Simulation summary

With OFR2, we obtain for AgIn$_8$ [No. 139] a density of states within about 0.2 eV of the Fermi energy of 0.452 states/eV per atom.
With DD-RSH-CAM, we obtain for PbBr2 [Pnma] (on the lattice of PbCl2) a calculated energy band gap of 4.15 eV.
Calculations on Al3Y3AgCuCd [P-6] with PET-MAD-S 1.6 (machine-learned potential) (remark: without LO-TO splitting) yield a maximum zone-center phonon frequency (no LO-TO splitting) of 287 cm-1.
Calculations on PbSb2O6 [P-31m] (-3% biaxial strain in the (0001) plane) with PBE0@PBE yield a calculated energy band gap of 4.43 eV. Experimentally, unstrained PbSb2O6 (P-31m) has a band gap of 3.54 eV (powder, UV-vis diffuse reflectance).
With DFT (r2SCAN), we obtain for TaNb2Cr2N5 [Imm2] (at 10 GPa) a lattice parameter a of 3.012 angstrom, a b-axis length of 4.237 angstrom, a lattice constant c of 15.29 angstrom, a calculated density of 9.203 g/cm3, a nearest-neighbor distance averaged over all atoms of 2.103 angstrom and a shortest Cr nearest-neighbour distance of 2.076 angstrom.
Calculations on C$_2$H$_6$O$_2$S [No. 63] with SevenNet-0+D3(BJ) (machine-learned potential) yield an E$_f$ of -0.56 eV/atom. As measured, it has a formation enthalpy of -449.8 kJ/mol (quoted from NIST WebBook).
With TM, we obtain for SrLaZn2Si2 [Pmma] a density of states within about 0.4 eV of the Fermi energy of 0.506 states/eV per atom.
With EAM (force field), we obtain for Fe$_8$Ag [No. 139] a cell volume per atom of 12.3 Å³ per atom.
With r2SCAN+D3(BJ), we obtain for Zr$_2$TiVS$_8$ [No. 164] a maximum local spin moment of 1.309 μB.
Calculations on Y$_4$InGaN$_2$ [No. 187] with DFT (r2SCAN) yield a cell volume per atom of 20.5 Å³ per atom.
With DFT (LDA), we obtain for Cd3S2Se [R3m] a cell volume per atom of 25.2 Å³ per atom.
With PET-OMat-S (machine-learned potential), we obtain for LiInGeSe$_4$ [No. 82] (remark: without LO-TO splitting) a maximum zone-center phonon frequency (no LO-TO splitting) of 292 cm-1.